Simulation summary

## Cs2GaTeI3 (space group Amm2)
r2SCAN+rVV10 results
computed smallest direct gap: 0.88 eV

## Rb2LiAgCl6 (space group I4/mmm)
HSEsol results
magnetic moment: 0.00 μ_B/atom

## Fe2TiCl6 (space group C2/m, No. 12)
r2SCAN+U+rVV10 results
V/N: 22.0 Å³ per atom

## CrBO3 (space group R-3c), u: 5.7, j: 0.4, double counting: following, kelvin: 600
PBEsol+DMFT at 600 K with U = 5.7 eV and J = 0.4 eV results
proportion of states on the magnetic ions at the poorer edge of the DMFT band gap, defined as 0 if the gap is absent or set by a broad band: 87 %

## Cu2ZnB2S5 (space group C2, No. 5)
DFT-HSE06 results
computed smallest direct gap: 3.34 eV

## LiYGa4 (space group P-6m2, No. 187)
DFT-r2SCAN results
V/N: 18.4 Å³ per atom
expt.: volume = 18.48 Å³/atom (diffraction)

## ReB4 (space group P6_3/mmc, No. 194)
DFT-r2SCAN results
mass density: 9.52 g cm⁻³
energy above the convex hull of competing phases: 73 meV per atom
E_coh per atom: 6.66 eV/atom
density of states at the Fermi energy: 0.18 per eV per atom

## GeI3 (space group R-3)
rev-vdW-DF2 results
V/N: 41.9 Å³ per atom

## Na2BaHgP2 (space group Pmc2_1, No. 26)
r2SCAN+rVV10 results
V/N: 25.3 Å³ per atom

## Li2FeGaO4 (space group Pmn21)
DFT-r2SCAN results
mass density: 3.91 g cm⁻³
E_coh per atom: 4.79 eV/atom

## beta-NaVO3 (space group Pnma, No. 62)
DFT-r2SCAN results
clamped-ion permittivity ε_∞ computed with the r2SCAN functional: 3.26

## Pb3Al2O5Cl2 (space group I2_13, No. 199)
r2SCAN+rVV10 results
magnetic moment: 0.00 μ_B/atom

## KAgCuO4 (space group C2/m)
DFT-r2SCAN results
mass density: 4.05 g cm⁻³
energy above the convex hull of competing phases: 185 meV per atom
E_coh per atom: 3.24 eV/atom
density of states at the Fermi energy: 0.38 per eV per atom

## RbTl3Br2Cl2 (space group R-3m), gap: HSE06, wavelength: 589, thickness: 500
r2SCAN+rVV10 results
computed Kane energy at the minimum direct band gap: 2.45 eV

## jadeite-type NaAlGe2O6 (space group C2/c, No. 15)
the RPA on the volume (on PBEsol's orbitals) results
V_0 (RPA): 11.07 Å³ per atom

## CaCo5 (space group P6/mmm)
DFT-r2SCAN results
V/N: 14.0 Å³ per atom